Simulation summary

crystal & symmetry & case & functional & net magnetic moment [μB per atom] & lab value \\
\hline
hcp cobalt & - & spins parallel & DFT-r2SCAN & 1.78 & Co (P63/mmc): saturation moment per atom = 1.72 μB (extrapolated to 0 K) \\
Na2FeSnS4 & Fmm2 & on the lattice of Ag2FeSnS4 & rSCAN & 0.00 & - \\
VNbO4 & I-4m2 & - & LAK & 0.33 & - \\
tetragonal MnCoAl & I4mm & on the lattice of MnCoGa & DFT-r2SCAN & 1.67 & - \\
Mg6MnAs2 & P-62m & -0.75% uniaxial strain along [0001] & TM & 0.42 & - \\
Heusler MnCo2Si & Fm-3m & +1.2% biaxial strain in the (001) plane & DFT-PBEsol & 1.25 & unstrained MnCo2Si (L2_1 Heusler, Fm-3m): saturation moment per atom = 1.242 μB (5 K, SQUID magnetometry) \\
cubic MnRhTe & F-43m & - & DFT-PBEsol & 1.33 & - \\
rhombohedral TiIrO3 & R3c & - & DFT-r2SCAN & 0.20 & - \\